Calculated properties

SCAN gives V3 Zn1 (Cmmm) (remark: doubtful: it includes the strain energy of another functional's geometry) an enthalpy of formation of -0.05 eV atom⁻¹.

r²SCAN predicts that KNaTl2I4 (P2/m) (+3% uniaxial strain along [100]) has a total energy per atom referenced to zero strain of 1.449 meV atom⁻¹ and a uniaxial normal stress (compression negative) of 0.381 GPa.

r2SCAN+D3(BJ)-ATM gives Cl8 Hf1 Th1 (I-4m2) ((110) in-plane biaxial strain of +1.5%) a static dielectric constant ε0 of 14.4.

r²SCAN predicts that SrMg2Ti2O7 (Imm2) (at 8 GPa) has a longest Mg–neighbour distance in the first coordination sphere of 2.162 Å and a relative change in volume ΔV/V0 of -4.976 %.

LDA gives CaSnO3 (R-3) (remark: without LO-TO splitting) an ω_max(Γ) of 612 cm^-1.

PET-OMAD-S (machine-learned potential) gives Be1 H1 Mg1 P1 (P3m1) (remark: without LO-TO splitting) an ω_max(Γ) of 1507 cm^-1.

EV93 gives Al1 Ga1 O8 V2 (Cm) a ⟨ε∞⟩ of 5.101 and a zero-frequency electronic refractive index (directional average) of 2.259.

r²SCAN predicts that Al1 Ir1 Rh1 Ta1 (R3m) has a D(E) averaged from about 0.4 eV below to about 0.4 eV above EF of 0.836 states/eV per atom and a maximum zone-centre phonon frequency ω_max of the modelled cell of 287.0 cm^-1.

PBEsol gives dimolybdenum nitride (P-31m) a cell volume per atom of 12.0 Å³/atom. In experiments on Mo2N (I41/amd), the volume is 11.76 Å³/atom (diffraction).

MS-B86bl gives Ni7Al (I4/mmm) a D(E) averaged from about 0.2 eV below to about 0.2 eV above EF of 0.952 states/eV per atom, a spin polarization ratio near the Fermi energy of -55.34 % and a largest on-site spin moment of 0.675 μB.

HSE03 predicts that Mo2 Nb2 Ta1 (I4/mmm) has a D(E) averaged from about 0.2 eV below to about 0.2 eV above EF of 0.748 states/eV per atom.

rev-vdW-DF2 gives Al2 Po4 Sr1 (I422) an electron band mass of 0.23 mₑ.

SG4 predicts that Ag2 Ge1 Hg1 Se2 Te2 (Fmm2) (remark: without LO-TO splitting) has an ω_max(Γ) of 240 cm^-1.

MACE-MPA-0 (machine-learned potential) predicts that Ag1 Ba1 Ca1 Ir1 N1 (Imma) has a cell volume per atom of 23.3 Å³/atom.

PBEsol predicts that Ga3 La1 Zn1 (I-4m2) has a room-temperature resistivity of 29.7 micro-ohm cm.

AM05 gives Cd1 In1 Pd1 Ru1 (F-43m) an elastic stiffness constant C44 of 96.40 GPa, a Poisson's ratio from the Hill-averaged bulk and shear moduli of 0.324, a polycrystalline longitudinal sound velocity of 4.714 km/s, a polycrystalline transverse sound velocity of 2.408 km/s and a Debye temperature from elastic constants of 316.5 K.

HSE06 gives Al2 In1 N4 Sc1 (P-4m2) (at 5 GPa) a cell volume per atom of 12.2 Å³/atom.

HSE06 predicts that Ag1 Sr2 (I4/mcm) has a cell volume per atom of 39.6 Å³/atom.

PET-OMAD-S (machine-learned potential) gives Al1 B1 In1 Sb3 (Pmn2_1) a VRH shear modulus G of 28.27 GPa, a modulus of elasticity (Hill average) of 72.67 GPa, a Poisson's ratio from the Hill-averaged bulk and shear moduli of 0.285, a Vickers hardness (empirical model) of 4.268 GPa, a polycrystalline longitudinal sound velocity of 4.152 km/s and a polycrystalline transverse sound velocity of 2.275 km/s.

PBEsol+DMFT predicts that B20 nickel monosilicide has a long-time d-shell moment in the paramagnet (maximum over sites) of 0.000 μB, a largest instantaneous d-electron local moment of 0.963 μB and an effective mass enhancement of 1.117.

AM05 gives Cu2 S4 Ti1 Zn1 (I-42m) an enthalpy of formation of -0.69 eV atom⁻¹.

vdW-DF3-opt2 gives Al1 B1 N1 P1 (P3m1) a calculated electronic band gap of 1.31 eV.

r²SCAN gives InAl2P3 (Cc) a mean nearest-neighbour (NN) distance of aluminum for a coordination number of 4 of 2.377 Å.

PBEsol predicts that Ca1 F10 Hg1 In2 (P-1) has a calculated direct band gap of 2.645 eV.